First-principles data

| crystal | symmetry | system | experiment | functional | remark | calculated VBM–CBM gap [eV] |
|---|---|---|---|---|---|---|
| B4 MgO | - | +2% biaxial strain in the (10-10) plane | unstrained MgO (rocksalt, Fm-3m): band gap 7.77 eV (300 K) | HSE06@PBE | - | 4.9 |
| potassium lithium arsenide K2LiAs | No. 194 | - | - | HSE06@PBE | - | 1.1 |
| intermetallic WSn2 | No. 180 | - | - | AM05 | doubtful: the gap is so narrow that the bands may be crossed or inverted | 0.1 |
| intermetallic CuCoPtNi | No. 47 | - | - | WC | - | 0.0 |
| La3Pd3As4 | I-43d | - | - | HSE03 | - | 0.0 |
| CuAu-ordered Ga2AsP | P-4m2 | +2% biaxial strain in the (001) plane | unstrained Ga2AsP (alloy, F-43m): band gap 2.0 eV (300 K) | PBE0@PBE | - | 1.9 |
| indium gallium nitride InGaN2 | No. 31 | - | In0.5Ga0.5N (alloy, wurtzite, P63mc): band gap 1.75 eV (film, 295 K, optical absorption) | HSE06@PBE | - | 1.6 |
| 2H-SnS2 | P-3m1 | +3% shear strain between [11-20] and [1-100] | unstrained SnS2 (hexagonal, P-3m1): band gap 2.3 eV | PBE0 | - | 2.5 |
| 2H-WTe2 | P63/mmc | -0.75% biaxial strain in the (0001) plane | WTe2 (1T', 6-layer polytype): band gap 0.06 eV (quantum spin Hall monolayer on bilayer graphene/6H-SiC, scanning tunneling spectroscopy) | DFT-PBE | - | 0.9 |
| CuAu-ordered InGaSb2 | P-4m2 | +5.4% shear strain between [110] and [001] | unstrained Ga0.5In0.5Sb (alloy, F-43m): band gap 0.34 eV | DFT-r2SCAN | - | 0.0 |
| O3-NaO2Rh | - | - | band gap 1.8 eV (298 K, UV-vis diffuse reflectance) | DFT-PBE | - | 1.3 |
| Bi2GeI2Sb2 | No. 166 | - | - | DFT (LDA) | - | 0.3 |
| MgSSeZn | No. 160 | on the lattice of MgCdSSe | - | revPBE | - | 0.7 |
| ScNbAs2 | P-6m2 | at 10 GPa | - | DFT-HSE06 | - | 0.0 |
| MoS2Se2W | No. 187 | -0.75% biaxial strain in the (0001) plane | MoS2Se2W (alloy, P63/mmc): optical gap 1.74 eV (nanostructure, UV-Vis absorbance) | PBE0@PBE | - | 1.9 |
| LiSbS2 | P4/mmm | at 4 GPa | - | DFT (LDA) | - | 0.0 |
| tetragonal perovskite O3PbV | - | spins alternating (110) planes | - | DFT-HSE06 | - | 2.9 |
| C | R-3 | - | C (diamond, Fd-3m): band gap 5.48 eV (0 K) | GW (G0W0 from PBE) | - | 4.6 |
| potassium lanthanum zirconium oxide KLaZr2O6 | No. 121 | at 4.5 GPa | - | rev-vdW-DF2 | - | 4.0 |
| cadmium mercury zinc oxide CdHg3Zn2O6 | No. 156 | at 12 GPa | - | DFT-PBEsol | - | 0.0 |
| AsB2Sb | No. 156 | - | - | GW (G0W0 from PBEsol) | - | 1.1 |
| Ge3Si5 | No. 38 | +3% biaxial strain in the (001) plane | - | PBEsol0 | - | 1.2 |
| t-O2Zr | - | -0.5% biaxial strain in the (001) plane | unstrained O2Zr (tetragonal, P42/nmc): band gap 5.8 eV | HSE06@PBE | - | 6.1 |
| BIn5N6 | No. 157 | - | - | PBE0 | - | 1.8 |
| InAlSe3 | C2/m | +3% uniaxial strain along [100] | - | vdW-DF | - | 0.1 |
| Li2MnO4Si | No. 42 | - | - | DFT-PBEsol | - | 1.8 |
| L10 FePt | - | at 5 GPa | - | DFT (LDA) | - | 0.0 |
| hafnium zirconium carbide Hf2ZrC3 | No. 65 | - | - | LAK | - | 0.0 |
| In3Ga5Se6S2 | P3m1 | +2% biaxial strain in the (0001) plane, other dimensions held | - | HSE06@PBE | - | 1.1 |
| lithium niobium oxide Li8NbO6 | No. 148 | - | - | DFT-r2SCAN | - | 0.0 |
| gallium aluminum antimonide GaAl4Sb5 | No. 44 | - | Al0.8Ga0.2Sb (alloy, F-43m): band gap 1.49 eV (300 K, cast ingot, p-type 8.6e17 to 2.8e18 cm-3, optical) | PBEsol+D3 | - | 1.0 |
| ideal β-cristobalite O2Si | - | -2% biaxial strain in the (110) plane | unstrained O2Si (phase not stated): band gap 9.0 eV (300 K) | DFT-HSE06 | - | 7.1 |